Calculated properties

We ran SevenNet-l3i5 (machine-learned potential) on Cu2NiSiS4 (#121) (remark: not the ground state; without LO-TO splitting) and found that its highest zone-center phonon is 451 cm⁻¹.
We ran DFT-r2SCAN on Mg2PtAg (Pmmm) (remark: without LO-TO splitting) and found that its highest zone-center phonon is 305 cm⁻¹.
Measurements on As2O3 (P21/c) find a highest zone-centre phonon of 814 cm⁻¹ (Raman). When As2O3 (#62) is calculated with rVV10 (remark: without LO-TO splitting), the highest zone-center phonon is 650 cm⁻¹.
When TaPdAl (#107) is calculated with DFT-HSE06 (remark: without LO-TO splitting), the highest zone-center phonon is 345 cm⁻¹.
We ran MACE-MPA-0 (machine-learned potential) on Zr3CuZn2 (#123) (remark: without LO-TO splitting) and found that its highest zone-center phonon is 171 cm⁻¹.
When BaPbBO3Br (#143) is calculated with DFT-r2SCAN (remark: without LO-TO splitting), the highest zone-center phonon is 1219 cm⁻¹.
When ordered HgS0.25Se0.75 (#160) is calculated with Stillinger-Weber (force field) (remark: without LO-TO splitting), the highest zone-center phonon is 335 cm⁻¹.
When B4P2AsSb (R3m) is calculated with DFT-r2SCAN (remark: without LO-TO splitting), the highest zone-center phonon is 793 cm⁻¹.
When Ta2Al (#139) is calculated with DFT-PBEsol (remark: without LO-TO splitting), the highest zone-center phonon is 309 cm⁻¹.
When TlInS (#63) (-2.4% biaxial strain in the (001) plane) is calculated with PET-OMAD-S (machine-learned potential) (remark: without LO-TO splitting), the highest zone-center phonon is 222 cm⁻¹.
We ran DFT-PBEsol on NiTi (#11) (+2% uniaxial strain along [100], other dimensions held) (remark: without LO-TO splitting) and found that its highest zone-center phonon is 246 cm⁻¹.
We ran DFT-PBEsol on SrSiN2 (#122) (on the lattice of SrGeN2) (remark: without LO-TO splitting) and found that its highest zone-center phonon is 835 cm⁻¹.
When ordered In0.5Ga0.5P0.5Sb0.5 (#25) (+1.5% uniaxial strain along [100]) is calculated with DFT-r2SCAN (remark: without LO-TO splitting), the highest zone-center phonon is 314 cm⁻¹.
When Zr3SeS (#63) is calculated with PET-OMat-S (machine-learned potential) (remark: without LO-TO splitting), the highest zone-center phonon is 273 cm⁻¹.
We ran DFT-PBEsol on Li2PtH6 (#225) (+2.4% biaxial strain in the (001) plane) (remark: without LO-TO splitting) and found that its highest zone-center phonon is 2132 cm⁻¹.
When LiAg2SbS4 (#82) (+0.5% uniaxial strain along [110]) is calculated with PET-OMat-S (machine-learned potential) (remark: without LO-TO splitting), the highest zone-center phonon is 341 cm⁻¹.